First-principles data

Sc4SnO8 in C2/m, neutral O vacancy (next to 1 Sc and 2 Sn), 26-atom cell by DFT-HSE06 → theoretical widest band gap in the vicinity of the Fermi level 2.615 eV, theoretical ε(lowest unoccupied) − ε(highest occupied) 2.615 eV
GeSi5 in P3m1 by AM05 → theoretical widest band gap in the vicinity of the Fermi level 0.329 eV, theoretical ε(lowest unoccupied) − ε(highest occupied) 0.329 eV
LiH2OBr in Cmcm, no. 63 by DFT-PBEsol → theoretical widest band gap in the vicinity of the Fermi level 4.481 eV, theoretical ε(lowest unoccupied) − ε(highest occupied) 4.481 eV
Ca2PbO4 in Pbam by SCAN → theoretical widest band gap in the vicinity of the Fermi level 1.837 eV, theoretical ε(lowest unoccupied) − ε(highest occupied) 1.837 eV; vs experimental value: band gap = 2.94 eV (orthorhombic, powder)
ordered Sc0.75In0.25N in R-3m, no. 166 by DFT (LDA) → theoretical widest band gap in the vicinity of the Fermi level 0.547 eV, theoretical ε(lowest unoccupied) − ε(highest occupied) 0.547 eV
hafnium diselenide in P-3m1, no. 164, Cl_Se center, biaxial ε∥ = -0.75% on (0001), doping level 1/18 by rev-vdW-DF2 → theoretical widest band gap in the vicinity of the Fermi level 0.311 eV, theoretical ε(lowest unoccupied) − ε(highest occupied) 0.000 eV; vs experimental value: undoped HfSe2 (P-3m1): band gap = 1.1 eV
gamma-HMnO2 in P21/c, no. 14, Cl_O center (3-fold site), substituted fraction x = 1/16 by HSEsol (remark: doubtful) → theoretical widest band gap in the vicinity of the Fermi level 0.742 eV
potassium copper oxide (KCu3O2) in R-3m, no. 166, neutral Va_O center, supercell size: 24 atoms by DFT-PBEsol → theoretical widest band gap in the vicinity of the Fermi level 1.185 eV, theoretical ε(lowest unoccupied) − ε(highest occupied) 1.185 eV
magnesium titanate, neutral Mg_Ti center in a sheet, supercell size: 30 atoms by DFT-HSE06 → theoretical widest band gap in the vicinity of the Fermi level 3.237 eV, theoretical ε(lowest unoccupied) − ε(highest occupied) 0.172 eV, total spin magnetic moment of the cell 2 μ_B, highest spin moment of any atom 0.313 μ_B
Sn2PtS4Se2 in P-3m1, no. 164, neutral Pt_Sn center, supercell size: 36 atoms by HSE06@PBE → theoretical widest band gap in the vicinity of the Fermi level 0.988 eV, theoretical ε(lowest unoccupied) − ε(highest occupied) 0.988 eV
yttrium scandium aluminum nitride (YScAl4N6) in Cm, no. 8, S_N center (next to 3 Al and 1 Sc), substituted fraction x = 1/18 by DFT-r2SCAN → theoretical widest band gap in the vicinity of the Fermi level 2.857 eV, theoretical ε(lowest unoccupied) − ε(highest occupied) 0.000 eV
YNbO4 in P2/c, neutral O vacancy (4-fold site), 24-atom cell by DFT-r2SCAN → theoretical widest band gap in the vicinity of the Fermi level 2.431 eV, theoretical ε(lowest unoccupied) − ε(highest occupied) 1.150 eV; vs experimental value: undoped YNbO4 (C2/c): optical gap = 4.1 eV (absorbance spectrum)
indium scandium oxide (InScO3) in P63/mmc, no. 194, neutral Va_O center (3-fold site), supercell size: 30 atoms by DFT-PBEsol → theoretical widest band gap in the vicinity of the Fermi level 1.385 eV, theoretical ε(lowest unoccupied) − ε(highest occupied) 0.138 eV
In3P2As in Cm, neutral In vacancy (next to 2 As and 2 P), 30-atom cell by DFT-HSE06 → theoretical widest band gap in the vicinity of the Fermi level 0.290 eV, theoretical ε(lowest unoccupied) − ε(highest occupied) 0.162 eV, highest spin moment of any atom 0.245 μ_B
InGaSe2 in P-3m1, under -1.2% of biaxial strain in the (0001) plane by r2SCAN+D3(BJ) → theoretical widest band gap in the vicinity of the Fermi level 1.129 eV, theoretical ε(lowest unoccupied) − ε(highest occupied) 1.129 eV
tin dioxide, P_O center in a sheet, 7.14% P-doped by DFT-PBEsol → theoretical widest band gap in the vicinity of the Fermi level 1.639 eV, theoretical ε(lowest unoccupied) − ε(highest occupied) 0.320 eV